Computed values

- He (Pm3̄n): r2SCAN+D3(BJ) (remark: doubtful: two programs disagree under rVV10) lowest optical phonon at the zone centre (negative if imaginary) 10.96 cm⁻¹
- hexagonal La2O3 (P-3m1): HSE06 volume 16.3 Å³/atom; vs measured: La2O3 (Ia-3): volume 18.62 Å³/atom (diffraction)